| Formula | Space group | Case | Theory | Result | observed |
|---|---|---|---|---|---|
| rhombohedral Re$_{4}$As$_{6}$S$_{3}$ | #160 | +1% uniaxial strain along [11-20] | DFT (PBEsol) | lattice parameter a 6.972 Å; c-axis lattice parameter 17.09 Å; volumetric mass density 8.879 g/cc; mean nearest-neighbor separation 2.385 Å; shortest S–neighbor distance in the first coordination shell 2.317 Å; maximum distance from S to its first-shell neighbors 2.335 Å | - |
| hexagonal Hf$_{3}$CN$_{2}$ | #182 | +1.6% biaxial strain in the (0001) plane | r2SCAN meta-GGA | lattice parameter a 5.569 Å; c-axis lattice parameter 5.430 Å; volumetric mass density 13.11 g/cc; mean nearest-neighbor separation 2.299 Å; shortest C–neighbor distance in the first coordination shell 2.299 Å; maximum distance from C to its first-shell neighbors 2.299 Å | - |
| orthorhombic ordered WGe$_{0.5}$Si$_{1.5}$ | #38 | - | DFT (PBE) | lattice parameter a 4.607 Å; b lattice parameter 4.611 Å; c-axis lattice parameter 7.971 Å; volumetric mass density 10.29 g/cc; mean nearest-neighbor separation 2.627 Å; shortest W–neighbor distance in the first coordination shell 2.628 Å | - |
| CoMnCTe | Pmn21 | - | DFT (PBEsol) | lattice parameter a 2.946 Å; b lattice parameter 6.798 Å; c-axis lattice parameter 5.428 Å; volumetric mass density 7.744 g/cc; mean nearest-neighbor separation 2.072 Å | - |
| monoclinic lithium beryllium nitride (LiBeN) | #14 | - | DFT (PBEsol) | lattice parameter a 4.513 Å; b lattice parameter 4.709 Å; c-axis lattice parameter 5.787 Å; volumetric mass density 1.983 g/cc; mean nearest-neighbor separation 1.767 Å; conventional unit cell angle β 125.3 degrees | - |
| monoclinic ordered NiP$_{0.5}$As$_{0.5}$ | #12 | +1.6% biaxial strain in the (100) plane | DFT (PBEsol) | lattice parameter a 11.38 Å; b lattice parameter 3.546 Å; c-axis lattice parameter 6.155 Å; volumetric mass density 7.009 g/cc; mean nearest-neighbor separation 2.300 Å; shortest Ni–neighbor distance in the first coordination shell 2.248 Å | - |
| cubic perovskite LaCoO$_{3}$ | - | - | r2SCAN meta-GGA | lattice parameter a 3.813 Å; volumetric mass density 7.365 g/cc; mean nearest-neighbor separation 2.064 Å | a = 3.82 Å (diffraction); LaCoO3 (R-3c): density = 7280 kg/m³ (298 K, theoretical density from lattice constants) |
| orthorhombic molybdenum chromium nitride (Mo$_{7}$CrN$_{8}$) | #25 | +2.4% biaxial strain in the (001) plane | DFT (PBEsol) | lattice parameter a 2.878 Å; b lattice parameter 11.48 Å; c-axis lattice parameter 4.793 Å; volumetric mass density 8.764 g/cc; mean nearest-neighbor separation 2.126 Å; shortest Mo–neighbor distance in the first coordination shell 2.110 Å | - |
| 1T-SnS$_{2}$ | - | +2% biaxial strain in the (0001) plane | PBE+D3(BJ) | lattice parameter a 3.741 Å; c-axis lattice parameter 5.686 Å; volumetric mass density 4.404 g/cc; mean nearest-neighbor separation 2.603 Å; shortest S–neighbor distance in the first coordination shell 2.603 Å; maximum distance from S to its first-shell neighbors 2.603 Å | unstrained SnS2 (P-3m1): density = 4.5 g/cm³ (288 to 298 K); unstrained SnS2 (hexagonal, P-3m1): a = 3.648, c = 5.899 Å |
| monoclinic ordered Ge$_{0.25}$Si$_{0.75}$ | #5 | - | DFT (PBEsol) | lattice parameter a 7.763 Å; b lattice parameter 6.727 Å; c-axis lattice parameter 7.762 Å; volumetric mass density 2.967 g/cc; mean nearest-neighbor separation 2.359 Å; conventional unit cell angle β 120.0 degrees | - |
| orthorhombic PbVCSn | #25 | at 10 GPa | DFT (PBE) | lattice parameter a 3.002 Å; b lattice parameter 3.111 Å; c-axis lattice parameter 8.132 Å; volumetric mass density 8.503 g/cc; mean nearest-neighbor separation 2.208 Å; average of the 8 shortest interatomic distances from the Pb site 3.081 Å | - |
| orthorhombic Au$_{2}$GePSb | #38 | - | DFT (PBEsol) | lattice parameter a 10.38 Å; b lattice parameter 3.579 Å; c-axis lattice parameter 11.86 Å; volumetric mass density 9.333 g/cc; mean nearest-neighbor separation 2.438 Å | - |